Calculated properties

Crystal & Symmetry & lab value & Method & Result \\
\hline
BaCo$_2$O$_8$P$_2$ & P-3 & - & HSE06 & size of the largest magnetic moment inside any cobalt atomic sphere 2.51 Bohr magnetons \\
NaTl2WF6 & C2/m & - & HSE06 & size of the largest magnetic moment inside any tungsten atomic sphere 1.48 Bohr magnetons \\
Ba2Fe2As4O11 & I4/mcm & - & HSE06 & size of the largest magnetic moment inside any iron atomic sphere 3.76 Bohr magnetons \\
CaF$_9$Ni$_2$Rb$_3$ & P-3m1 & - & HSE06 & size of the largest magnetic moment inside any nickel atomic sphere 1.76 Bohr magnetons \\
Fr2UF7 & C2/c & - & HSE06 & size of the largest magnetic moment inside any uranium atomic sphere 0.87 Bohr magnetons \\
Br$_2$F$_5$K$_3$Mn$_2$ & I4/mmm & - & HSE06 & size of the largest magnetic moment inside any manganese atomic sphere 4.20 Bohr magnetons \\
I$_3$Mn & C2/m & - & HSE06 & size of the largest magnetic moment inside any manganese atomic sphere 4.39 Bohr magnetons; size of the largest magnetic moment inside any iodine atomic sphere 0.14 Bohr magnetons \\
Br$_3$IMo & C2/m & - & HSE06 & size of the largest magnetic moment inside any molybdenum atomic sphere 1.58 Bohr magnetons \\
FeGaMn$_2$O$_6$ & P1 & - & HSE06 & size of the largest magnetic moment inside any iron atomic sphere 3.95 Bohr magnetons; size of the largest magnetic moment inside any manganese atomic sphere 3.36 Bohr magnetons; size of the largest magnetic moment inside any oxygen atomic sphere 0.13 Bohr magnetons \\
F$_6$K$_2$MgMn & Fm-3m & - & HSE06 & size of the largest magnetic moment inside any manganese atomic sphere 4.26 Bohr magnetons \\
Na2NiAlO4 & P2/m & - & HSE06 & size of the largest magnetic moment inside any nickel atomic sphere 0.87 Bohr magnetons \\
BaIrO$_8$P$_2$ & C2/m & - & HSE06 & size of the largest magnetic moment inside any iridium atomic sphere 0.48 Bohr magnetons \\
Ba$_{3}$Pd$_{2}$PaO$_{9}$ & P$\bar{3}$m1, #164 & - & HSE06 & size of the largest magnetic moment inside any palladium atomic sphere 0.38 Bohr magnetons \\
CoIrO$_6$Sr & P312 & - & HSE06 & size of the largest magnetic moment inside any iridium atomic sphere 0.71 Bohr magnetons; size of the largest magnetic moment inside any oxygen atomic sphere 0.22 Bohr magnetons \\
Fe$_2$GeO$_4$ & I4$_1$/a & Fe2GeO4 (Fd-3m): ordered moment = 4.05 μB (for Fe, the largest amplitude of a modulated moment, at 1.8 K, by neutron diffraction, on a powder) & HSE06 & size of the largest magnetic moment inside any iron atomic sphere 3.48 Bohr magnetons \\
Li2SrUF8 & I-4 & - & HSE06 & size of the largest magnetic moment inside any uranium atomic sphere 1.70 Bohr magnetons \\
Cl$_5$ORb$_2$U & I4mm & - & HSE06 & size of the largest magnetic moment inside any uranium atomic sphere 0.77 Bohr magnetons \\
BiNiO$_6$Rh & P4$_2$nm & - & HSE06 & size of the largest magnetic moment inside any nickel atomic sphere 1.69 Bohr magnetons; size of the largest magnetic moment inside any rhodium atomic sphere 0.92 Bohr magnetons; size of the largest magnetic moment inside any oxygen atomic sphere 0.15 Bohr magnetons \\
Ba$_2$Co$_5$Cu$_3$O$_{24}$Sr$_6$ & P2 & - & HSE06 & size of the largest magnetic moment inside any cobalt atomic sphere 2.88 Bohr magnetons; size of the largest magnetic moment inside any copper atomic sphere 0.96 Bohr magnetons; size of the largest magnetic moment inside any oxygen atomic sphere 0.44 Bohr magnetons \\
F$_6$NaNiTl & P-31c & - & HSE06 & size of the largest magnetic moment inside any nickel atomic sphere 1.76 Bohr magnetons \\
Co$_3$O$_8$Te & R-3m & - & HSE06 & size of the largest magnetic moment inside any cobalt atomic sphere 0.98 Bohr magnetons \\
CoCrLa$_2$O$_6$ & P2$_1$/c & - & HSE06 & size of the largest magnetic moment inside any chromium atomic sphere 2.42 Bohr magnetons \\
CaInO$_8$P$_2$ & C2/m & - & HSE06 & size of the largest magnetic moment inside any oxygen atomic sphere 0.28 Bohr magnetons \\
MnFe(PO4)2 & P21/m & - & HSE06 & size of the largest magnetic moment inside any iron atomic sphere 4.03 Bohr magnetons; size of the largest magnetic moment inside any manganese atomic sphere 3.27 Bohr magnetons \\
Ga$_5$La$_3$NbO$_{14}$ & C2 & - & HSE06 & size of the largest magnetic moment inside any niobium atomic sphere 0.45 Bohr magnetons \\
Na3PaHf2S6 & C2/m & - & HSE06 & size of the largest magnetic moment inside any protactinium atomic sphere 0.87 Bohr magnetons; size of the largest magnetic moment inside any hafnium atomic sphere 0.27 Bohr magnetons \\
CoNiO$_6$Te & P4$_2$nm & - & HSE06 & size of the largest magnetic moment inside any nickel atomic sphere 1.60 Bohr magnetons; size of the largest magnetic moment inside any cobalt atomic sphere 1.31 Bohr magnetons \\
TlMnICl2 & P21/m & - & HSE06 & size of the largest magnetic moment inside any manganese atomic sphere 4.33 Bohr magnetons \\
Cs2CoF6 & Fm-3m & - & HSE06 & size of the largest magnetic moment inside any cobalt atomic sphere 0.94 Bohr magnetons \\
Br$_6$Fe$_2$I$_2$Na & P-1 & - & HSE06 & size of the largest magnetic moment inside any iron atomic sphere 3.89 Bohr magnetons; size of the largest magnetic moment inside any iodine atomic sphere 0.16 Bohr magnetons; size of the largest magnetic moment inside any bromine atomic sphere 0.14 Bohr magnetons \\
Bi$_2$InO$_6$Sr & R3 & - & HSE06 & size of the largest magnetic moment inside any oxygen atomic sphere 0.15 Bohr magnetons; size of the largest magnetic moment inside any bismuth atomic sphere 0.12 Bohr magnetons \\
MnO$_6$Sr$_2$Ta & P2$_1$/c & - & HSE06 & size of the largest magnetic moment inside any manganese atomic sphere 3.31 Bohr magnetons \\